formula  symmetry  case  theory  remark  atomic volume [A^3/atom]  experiment
full-Heusler TaFe$_{2}$Al  Fm$\bar{3}$m  -  MS2  -  13  -
hexagonal Ca$_{3}$As$_{2}$P  P$\bar{6}$2m  -  TM  -  25  -
tetragonal ZnTl$_{2}$Se$_{4}$  P$\bar{4}$2m  -  PET-OMAD-S (machine-learned potential)  -  28  -
monoclinic ordered PtGeTe$_{0.5}$S$_{0.5}$  P2$_{1}$  -  r²SCAN  -  19  -
hexagonal BaPtZn  P6$_{3}$/mmc  -  PET-OMat-S (machine-learned potential)  -  27  -
FePt3B2  Fmm2  -  HSE06  -  12  -
hexagonal PtPd  P6$_{3}$/mmc  -  LDA  -  14  -
orthorhombic AuSnSb$_{2}$  Cmmm  -  LDA  -  25  -
tetragonal HfTiN$_{2}$S  I4mm  under biaxial strain of -0.5% in the (001) plane  LC-ωPBE+SOC  -  18  -
tetragonal ordered Fe$_{3}$Al$_{0.5}$Ga$_{0.5}$Si$_{2}$  I4/mmm  +1.5% [001] uniaxial strain  GGA-PBEsol  -  11  -
rhombohedral ordered Sn$_{0.5}$Ge$_{0.25}$Si$_{0.25}$  R3m  -  LDA  -  27  -
orthorhombic ordered In$_{0.2}$Ga$_{0.6}$Al$_{0.2}$P  Imm2  -  PET-OMat-S (machine-learned potential)  -  22  -
tetragonal Ba$_{2}$CaAl  P4/mmm  -  r²SCAN  -  45  -
trigonal Sc$_{2}$AlF$_{9}$  P$\bar{3}$m1  -  PET-MAD-S 1.6 (machine-learned potential)  -  15  -
tetragonal ordered Hg$_{0.25}$Cd$_{0.75}$S  P$\bar{4}$m2  -  Stillinger-Weber (force field)  -  25  -
triclinic AlPO$_{2}$S$_{2}$  P1  -  SevenNet-0 (machine-learned potential)  -  20  -
monoclinic ordered Ta$_{0.5}$Nb$_{0.5}$As$_{0.5}$P$_{0.5}$  Pc  under biaxial strain of +1.5% in the (010) plane  Hartree-Fock  -  18  -
tetragonal Li$_{2}$RaSiSe$_{4}$  I$\bar{4}$2m  -  r²SCAN+SOC  -  26  -
orthorhombic TaVC$_{2}$  Pmmn  -  GGA-PBEsol  -  10  -
orthorhombic ordered InSBr$_{0.5}$I$_{0.5}$  Pmm2  -  r²SCAN+D3(BJ)  -  29  -
monoclinic AgAl$_{3}$  P2$_{1}$/m  -  GGA-PBEsol  -  16  -
trigonal MoMn$_{2}$O$_{6}$  P$\bar{3}$1m  -  GGA-PBEsol  doubtful  9  -
cubic ordered Sr$_{0.75}$Ca$_{0.25}$S  Pm$\bar{3}$m  -  GGA-PBEsol  -  26  -
orthorhombic NiGe  Pmmn  -  LDA  -  12  NiGe (Pnma): volume 13.40 Å³/atom (diffraction)